Within SevenNet-0 (machine-learned potential), tetragonal NiCuAl2 (P4/mmm) (remark: doubtful: it relaxed to a cell whose proportions differ from the given one's by over 8%) is found to have a volume of 12.8 Å³/atom.

monoclinic Ni2GeSi (P2_1/m) was studied in r²SCAN, where its volume equals 12.6 Å³/atom.

ScInGaAlSe6 (R3) was studied in GGA-PBEsol, where its volume equals 22.7 Å³/atom.

As measured, SiO2 (P41212) has a volume of 14.27 Å³/atom (diffraction). Within SevenNet-l3i5 (machine-learned potential), low cristobalite (silicon dioxide) is found to have a volume of 15.4 Å³/atom.

As measured, CuTe2I (P21/c) has a volume of 30.99 Å³/atom (diffraction). Within PET-OMAD-S (machine-learned potential), monoclinic CuTe2I (P2_1/c) is found to have a volume of 30.4 Å³/atom.

monoclinic HgZn3TeSe3 (Cm) was studied in r²SCAN, where its volume equals 25.8 Å³/atom.

Within PET-OMat-S (machine-learned potential), trigonal NiCuAl (P3m1) is found to have a volume of 12.4 Å³/atom.

orthorhombic MgZn3F8 (Immm) was studied in GGA-PBEsol, where its volume equals 11.5 Å³/atom.

Within GGA-PBEsol, ScInN2 (P4/mmm) is found to have a volume of 11.9 Å³/atom.

When CuInO2 (R-3m) is measured, the volume is 13.60 Å³/atom (diffraction). Within GGA-PBEsol, 2H-copper indium oxide is found to have a volume of 13.6 Å³/atom.

Within GGA-PBEsol, InGaAl2S6 (R3) is found to have a volume of 18.4 Å³/atom.

Within PBE+D3(BJ), monoclinic SnSSe (P2/m) is found to have a volume of 24.1 Å³/atom.

Within GGA-PBE, orthorhombic InGaN2 (Pmn2_1) is found to have a volume of 13.8 Å³/atom.

trigonal HgZnTe2 (P3m1) was studied in GGA-PBEsol, where its volume equals 31.2 Å³/atom.

Hf5NbC6 (C2/m) was studied in MACE-MPA-0 (machine-learned potential), where its volume equals 12.4 Å³/atom.

Within DFT-LDA, tetragonal In4Sb2AsP (P-42m) is found to have a volume of 29.9 Å³/atom.

Within EAM (force field), orthorhombic WPtPd (Imm2) is found to have a volume of 16.1 Å³/atom.

When MgSiO3 (Pbca) is measured, the volume is 10.42 Å³/atom (diffraction). monoclinic magnesium metasilicate (C2/m) was studied in GGA-PBE, where its volume equals 10.4 Å³/atom.

monoclinic SnGe3O8 (C2/m) was studied in GGA-PBE, where its volume equals 10.4 Å³/atom.

In experiments on ScRu (Pm-3m), the volume is 16.43 Å³/atom (diffraction). B2 ScRu (Pm-3m) was studied in GGA-PBEsol, where its volume equals 15.9 Å³/atom.

InGaAl2As2Sb2 (Pm) was studied in GGA-PBE, where its volume equals 28.4 Å³/atom.

Within MACE-MPA-0 (machine-learned potential), AlBN2 (P-4m2) is found to have a volume of 8.1 Å³/atom.

Within GGA-PBEsol, trigonal InAlPAs (P3m1) is found to have a volume of 24.1 Å³/atom.

orthorhombic BaSrZn2O2S2 (Amm2) was studied in DFT-LDA, where its volume equals 17.6 Å³/atom.

Within MACE-MPA-0 (machine-learned potential), Ba2SrZrSn2O9 (P3m1) is found to have a volume of 14.7 Å³/atom.

orthorhombic GeCSi4 (C222_1) was studied in GFN1-xTB (tight binding), where its volume equals 17.8 Å³/atom.

orthorhombic Ge3Si5 (Amm2) was studied in PET-MAD-S 1.6 (machine-learned potential), where its volume equals 21.1 Å³/atom.

Within PET-OMat-S (machine-learned potential), RuNiGe2 (P21) is found to have a volume of 13.8 Å³/atom.

monoclinic HfSnZr2S8 (P2/m) was studied in PET-MAD-S 1.6+D3(BJ) (machine-learned potential), where its volume equals 22.9 Å³/atom.

LaRu2P2 (I4/mmm) was studied in MACE-MPA-0 (machine-learned potential), where its volume equals 17.6 Å³/atom.

tetragonal LaScAs2O8 (I-4m2) was studied in MACE-MPA-0 (machine-learned potential), where its volume equals 13.8 Å³/atom.

YSc2AlN4 (Cmmm) was studied in PET-OMat-S (machine-learned potential), where its volume equals 11.6 Å³/atom.